GGA-PBEsol predicts that orthorhombic IrNi5 intermetallic [#65] (-1.5% biaxial strain parallel to (010)) (remark: without LO-TO splitting) has a highest zone-center phonon of 293 cm⁻¹.
AM05 predicts that monoclinic barium cadmium antimonide Ba3Cd2Sb4 [#12] has a volume of 34.3 Å³ per atom. Experimentally, it has a volume of 34.31 Å³/atom (120 K, diffraction).
SCAN gives monoclinic GaInPSb [#9] a calculated band gap of 0.43 eV.
GGA-PBEsol gives NbIrRhPt [Pmmm] a volume of 14.7 Å³ per atom.